DFT results

chalcopyrite cadmium germanium phosphide (I-42d), Si dopant on a Ge site (Si_{Ge}), sublattice concentration 1/10 / PBEsol0 / calculated widest gap near the Fermi level 2.322 eV / calculated gap between filled and empty levels 2.322 eV [expt.: undoped CdGeP2 (I-42d): band gap = 1.72 eV]
natisite-type GeNa2O5Ti, neutral Ti on the Ge site (Ti_{Ge}), supercell of 36 atoms / B1WC / calculated widest gap near the Fermi level 5.087 eV / calculated gap between filled and empty levels 5.087 eV
monoclinic Cs2Po2Zn (C2/c), Al dopant on a Zn site (Al_{Zn}), sublattice concentration 1/6 / HSE06 hybrid DFT / calculated widest gap near the Fermi level 1.922 eV / calculated gap between filled and empty levels 0.000 eV
hexagonal Mo2Te6W (P-6m2) / SCAN0 / calculated widest gap near the Fermi level 2.090 eV / calculated gap between filled and empty levels 2.090 eV
trigonal ordered SnS1.2Se0.8 (P-3m1) / HSE06+D3(BJ) / calculated widest gap near the Fermi level 1.181 eV / calculated gap between filled and empty levels 1.181 eV [expt.: SnS1.2Se0.8 (alloy, P-3m1): band gap = 1.71 eV (300 K, piezoreflectance)]
wurtzite-derived beryllium silicon nitride, Ru dopant on a Si site (Ru_{Si}), sublattice concentration 1/16 / HISS / calculated widest gap near the Fermi level 3.719 eV / calculated gap between filled and empty levels 3.719 eV
monoclinic Al2InN3 (Cc), neutral vacant N site (Vac_{N}) (site 2 of 3), supercell of 36 atoms / DD-RSH-CAM / calculated widest gap near the Fermi level 1.918 eV / calculated gap between filled and empty levels 1.167 eV / net spin moment of the cell 1 μB / largest spin moment on one atom 0.070 μB
Ca2AsI (P3m1), Sn substituting for As, 11.1% Sn / r2SCAN meta-GGA / calculated widest gap near the Fermi level 1.108 eV / calculated gap between filled and empty levels 0.410 eV
trigonal AcBeGeH (P3m1), neutral vacant H site (Vac_{H}), supercell of 36 atoms / TASK / calculated widest gap near the Fermi level 0.294 eV / calculated gap between filled and empty levels 0.294 eV
trigonal BaMnO8S2 (P321), neutral interstitial Mn (Mn_{i}), supercell of 36 atoms / HISS / calculated widest gap near the Fermi level 3.970 eV / calculated gap between filled and empty levels 0.566 eV / net spin moment of the cell 18 μB / largest spin moment on one atom 4.303 μB
hexagonal LiNaTe (P-62m), Bi dopant on a Te site (Bi_{Te}) (next to 6 Li and 3 Na), with 5.56% bismuth / DFT (PBEsol) / calculated widest gap near the Fermi level 1.888 eV / calculated gap between filled and empty levels 0.000 eV
ordered Hf0.5Zr0.25Ti0.25Se2, 2D slab / HSE06 hybrid DFT / calculated widest gap near the Fermi level 0.996 eV / calculated gap between filled and empty levels 0.996 eV
LiYS2 (I41/amd), neutral Y vacancy, 32-atom cell / HSE06 hybrid DFT / calculated widest gap near the Fermi level 2.129 eV / calculated gap between filled and empty levels 0.000 eV / largest spin moment on one atom 0.617 μB
orthorhombic CaPb4S5 (Immm), neutral vacant S site (Vac_{S}) (site 1 of 3), supercell of 30 atoms / DD-RSH-CAM / calculated widest gap near the Fermi level 0.878 eV / calculated gap between filled and empty levels 0.878 eV
hexagonal CsI3V (P6_3/mmc), neutral interstitial vanadium, supercell of 30 atoms / SOGGA11-X (remark: not the ground state) / calculated widest gap near the Fermi level 3.941 eV / calculated gap between filled and empty levels 3.941 eV / net spin moment of the cell 15 μB / largest spin moment on one atom 2.693 μB
monoclinic Ag2CO3 (silver carbonate) (P2_1/m) / r2SCAN meta-GGA / calculated widest gap near the Fermi level 0.815 eV / calculated gap between filled and empty levels 0.815 eV [expt.: band gap = 2.5 eV (monoclinic)]
monoclinic Ge3Se4Sn3Te2 (Cm) / DFT-LDA / calculated widest gap near the Fermi level 0.208 eV / calculated gap between filled and empty levels 0.208 eV
chalcopyrite copper gallium telluride / DFT-LDA / calculated widest gap near the Fermi level 0.217 eV / calculated gap between filled and empty levels 0.217 eV [expt.: band gap = 1.24 eV (chalcopyrite, direct)]
tetragonal CSi7 (I-42m), N dopant on a C site (N_{C}), sublattice concentration 1/8 / GFN1-xTB (tight binding) / calculated widest gap near the Fermi level 0.455 eV / calculated gap between filled and empty levels 0.000 eV
tetragonal Hg2Te7Zn5 (I-4m2), Cd dopant on a Zn site (Cd_{Zn}) (site 1 of 3), sublattice concentration 1/10 / HSE06 hybrid DFT / calculated widest gap near the Fermi level 1.141 eV / calculated gap between filled and empty levels 1.141 eV
monoclinic Ga4O8V (C2/m), Sn dopant on a Ga site (Sn_{Ga}) (4-fold site), sublattice concentration 1/8 / HSE06 hybrid DFT (remark: doubtful) / calculated widest gap near the Fermi level 1.324 eV
monoclinic ordered Cd0.375Hg0.5Zn0.125S (Pm) / r²SCAN+D4 / calculated widest gap near the Fermi level 0.678 eV / calculated gap between filled and empty levels 0.678 eV
orthorhombic CrGaMgS4 (Imma) / DD-r²SCANH / calculated widest gap near the Fermi level 2.051 eV / calculated gap between filled and empty levels 2.051 eV / largest spin moment on one atom 2.945 μB
Sc5CuS8 (F-43m), neutral Sc vacancy (6-fold site), 28-atom cell / HSE06 hybrid DFT / calculated widest gap near the Fermi level 1.194 eV / calculated gap between filled and empty levels 0.324 eV / net spin moment of the cell 3 μB / largest spin moment on one atom 0.421 μB